When a (20-1)-oriented surface of monoclinic Al4SiO8 (C2/m) is calculated with r²SCAN, the IP is 8.50 eV. When trigonal Na4Mg(SCN)6 (P-31c) is calculated with r²SCAN, the volume is 19.3 Å³ per atom. When it is measured, the volume is 19.66 Å³/atom (diffraction).